Calculated properties

Experimentally, CuS (P63/mmc) has a formation enthalpy of -53 kJ/mol, or -0.275 eV/atom (hexagonal). According to rev-vdW-DF2, covellite CuS has a formation energy of -0.30 eV per atom.

When ZnO (hexagonal, P63mc) is measured, the formation enthalpy is -83.36 kcal/mol (298 K). At the DFT-PBEsol level, zinc-blende ZnO shows a formation energy of -1.46 eV per atom.

According to DFT-PBEsol, AuInCr4S8 (F-43m) has a formation energy of -0.64 eV per atom.

According to DFT (LDA), KLaHf2O6 (Pmm2, #25) (remark: doubtful: it includes the strain energy of another functional's geometry) has a formation energy of -3.60 eV per atom.

When MgNb2O6 (Pbcn) is measured, the formation enthalpy is -2576 kJ/mol, or -2.966 eV/atom (powder, DSC heat of reaction of MgO with Nb2O5). At the DFT-PBEsol level, MgNb2O6 (Pbcn) shows a formation energy of -2.85 eV per atom.

At the RPBE level, GeSnSi2O8 (P3, #143) (remark: doubtful: it includes the strain energy of another functional's geometry) shows a formation energy of -1.92 eV per atom.

According to optB88-vdW, SnZr2MoS8 (P3m1, #156) has a formation energy of -1.17 eV per atom.

According to PET-OMat-S (machine-learned potential), Al5Sb4Bi (R3m) has a formation energy of -0.09 eV per atom.

According to DFT-PBEsol, Li2MnFeO4 (P2, #3) has a formation energy of -1.76 eV per atom.

At the DFT-PBE level, Au4InAs (F-43m, #216) shows a formation energy of 0.10 eV per atom.

At the revTPSS level, Sr3Co2S5Cl2 (I4/mmm, #139) (remark: doubtful: it includes the strain energy of another functional's geometry) shows a formation energy of -1.34 eV per atom.

According to MACE-MPA-0 (machine-learned potential), antiperovskite Sr3PbO (Pm-3m) has a formation energy of -1.52 eV per atom.

At the DFT-r2SCAN level, SrAlSn (P6_3/mmc, #194) shows a formation energy of -0.53 eV per atom.

According to PBE+D3, MgZn2Te3 (Imm2, #44) has a formation energy of -0.55 eV per atom.

Measurements on CoSi (P213) find a formation enthalpy of -100 kJ/mol, or -0.52 eV/atom (298 K). According to SevenNet-0 (machine-learned potential), CoSi (F-43m) has a formation energy of 0.31 eV per atom.

At the DFT (LDA) level, TaNb2N3 (P-6m2, #187) (remark: doubtful: it includes the strain energy of another functional's geometry) shows a formation energy of -1.55 eV per atom.

In the lab, HfN (B1, Fm-3m) shows a formation enthalpy of -88.2 kcal/mol (298 K). At the RPBE level, B3 HfN (remark: doubtful: it includes the strain energy of another functional's geometry) shows a formation energy of -1.52 eV per atom.

At the DFT (LDA) level, GaAl2BN4 (Pmm2, #25) (remark: doubtful: it includes the strain energy of another functional's geometry) shows a formation energy of -0.75 eV per atom.

According to DFT-PBE, K3ScF2Cl4 (I4/mmm, #139) has a formation energy of -2.39 eV per atom.

At the DFT-PBE level, Cu2BiSb (P-6m2, #187) shows a formation energy of 0.06 eV per atom.

At the DFT-PBEsol level, In4PAsSb2 (P3m1, #156) shows a formation energy of -0.09 eV per atom.

Experiment gives RbF (Fm-3m) a formation enthalpy of -132.8 kcal/mol (298 K). According to DFT-r2SCAN, rock-salt RbF (Fm-3m, #225) has a formation energy of -2.89 eV per atom.

At the optB88-vdW level, In4SeS3 (P-3m1, #164) (ordered P-3m1 structure with 17% unlike-atom pairs) (remark: doubtful: it includes the strain energy of another functional's geometry) shows a formation energy of -0.58 eV per atom.

At the DFT (LDA) level, Sn4C3Ge (R3m, #160) shows a formation energy of 0.82 eV per atom.